With mBEEF, we obtain for Sn2CaSe2S [#38] a mean atomic volume of 26.4 Å³ per atom.
Calculations on Cd5S4Se [R3m] (at 2 GPa) with LDA yield a mean atomic volume of 24.3 Å³ per atom.
Calculations on ordered CdSe0.5S0.5 [#115] (2/2 SL) with r2SCAN+D3(BJ)-ATM yield a mean atomic volume of 26.7 Å³ per atom.
With HSE, we obtain for Sc4AsP2Bi [P2/m] a mean atomic volume of 21.0 Å³ per atom.
With HSEsol, we obtain for wurtzite BeS (1.5 GPa) a mean atomic volume of 13.9 Å³ per atom.
Calculations on AlLaCa2O [#123] with HSE yield a mean atomic volume of 23.7 Å³ per atom.
Calculations on VAgAl2 [P4/mmm] with HISS+SOC yield a mean atomic volume of 15.1 Å³ per atom.
Calculations on Zn3TeN4 [I-42m] with LDA yield a mean atomic volume of 12.3 Å³ per atom.
Calculations on Ga5P2Sb3 [R3m] with GGA-PBEsol yield a mean atomic volume of 25.1 Å³ per atom.
With HSE, we obtain for WC-type ZrS (biaxially strained by -2% in the (10-10) plane) a mean atomic volume of 17.2 Å³ per atom. Measurements on unstrained ZrS (P4/nmm) find a volume of 19.88 Å³/atom (diffraction).
With vdW-DF-C09, we obtain for Sr2STe [P4/mmm] a mean atomic volume of 31.6 Å³ per atom.
With PET-OMat-S (machine-learned potential), we obtain for SnNiO3 [#161] (remark: not the ground state) a mean atomic volume of 11.4 Å³ per atom.
Calculations on TiGeSi2O8 [#71] (biaxially strained by +0.8% in the (001) plane) with r²SCAN yield a mean atomic volume of 8.9 Å³ per atom.
With MACE-MPA-0 (machine-learned potential), we obtain for ordered Ge0.375Sn0.625 [#160] a mean atomic volume of 31.0 Å³ per atom.
With optB88-vdW, we obtain for KTlS2 [I4/mcm] a mean atomic volume of 26.2 Å³ per atom.
Calculations on HfMoPtS6 [P3m1] with r2SCAN+rVV10 yield a mean atomic volume of 19.7 Å³ per atom.